DFT results

r²SCAN predicts that Pt$_{2}$ZrIn (Fm-3m) has an atomic volume of 18.1 Å^3/atom.

HSE06 predicts that Ba$_{8}$Mn$_{8}$O$_{21}$ (Pm) has an atomic volume of 14.1 Å^3/atom.

r2SCAN+U predicts that V2WO6 (P42/mnm) has an atomic volume of 10.7 Å^3/atom. In experiments on it, the volume is 10.54 Å³/atom (diffraction).

r²SCAN predicts that VCr3 (Fm-3m) has an atomic volume of 12.8 Å^3/atom.

r2SCAN+rVV10 predicts that SrSnS$_{3}$ (Pnma) has an atomic volume of 22.6 Å^3/atom.

r²SCAN predicts that Mg$_{2}$Pd$_{5}$ (C2/c) has an atomic volume of 15.3 Å^3/atom.

r²SCAN gives ScNi4Au (F-43m) an atomic volume of 12.9 Å^3/atom.

r2SCAN+rVV10 gives Ba2NiZn (R3m) an atomic volume of 34.6 Å^3/atom.

r²SCAN predicts that RhPdSn (Pnma) has an atomic volume of 16.2 Å^3/atom.

r2SCAN+rVV10 gives FeVTe$_{3}$ (P2$_{1}$/m) an atomic volume of 25.9 Å^3/atom.

r²SCAN gives MoZnAl$_{2}$ (I-4m2) an atomic volume of 14.5 Å^3/atom.

HSE06 predicts that Al2GeO5 (Pnnm) has an atomic volume of 11.3 Å^3/atom.

r²SCAN predicts that V2Cr2C3 (C2/m) has an atomic volume of 9.8 Å^3/atom.

r²SCAN predicts that Mg$_{4}$Pt$_{2}$Ag (Immm) (treated as non-magnetic) has an atomic volume of 16.7 Å^3/atom.

r²SCAN gives ordered Mg$_{0.8}$Cd$_{0.2}$O (C2/m) an atomic volume of 10.1 Å^3/atom.

r2SCAN+rVV10 predicts that LaNiCl (R-3m) has an atomic volume of 24.7 Å^3/atom.

r2SCAN+U predicts that NaHf2VF11 (C2/m) has an atomic volume of 14.3 Å^3/atom. In the lab, it shows a volume of 14.25 Å³/atom (diffraction).

rev-vdW-DF2 predicts that Pb$_{6}$S$_{5}$ (C2/m) has an atomic volume of 27.7 Å^3/atom.

r2SCAN+U predicts that VSbO$_{5}$ (C2/c) has an atomic volume of 14.4 Å^3/atom.

revTPSS gives YIn$_{2}$Pb (P4/mmm) an atomic volume of 25.2 Å^3/atom.

r²SCAN gives Rb$_{2}$K$_{5}$O$_{2}$Br$_{3}$ (I4/mmm) an atomic volume of 30.9 Å^3/atom.

r²SCAN predicts that Nb$_{2}$Mn$_{9}$Ge$_{8}$ (Pnma) has an atomic volume of 14.6 Å^3/atom. As measured, Nb2Mn9Ge8 (Pnma) has a volume of 14.49 Å³/atom (diffraction).

r²SCAN predicts that MgHfO$_{3}$ (R3c) has an atomic volume of 11.4 Å^3/atom.

r2SCAN+rVV10 gives Cs$_{2}$WS$_{4}$ (Pnma) an atomic volume of 32.9 Å^3/atom. Experimentally, it has a volume of 33.20 Å³/atom (170 K, diffraction).